Simulation summary

At the r2SCAN+U level, Cu5Ta3O10 (C2/m) shows an enthalpy of formation of -1.97 eV per atom.
At the r2SCAN meta-GGA level, MgWN2 (P6_3/mmc) shows a ρ_calc of 10.15 g/cm3, an energy relative to competing phases of -201 meV atom⁻¹ and a cohesive energy per atom of 5.90 eV per atom.
According to r2SCAN+rVV10, lead thiosilicate (P2_1/c) has a theoretical band gap of 2.35 eV.
In the lab, Cu2O (Pn-3m) shows a volume of 12.96 Å³/atom (diffraction). According to r2SCAN meta-GGA, cuprous oxide (P6_422) has an atomic volume of 12.1 Å³/atom.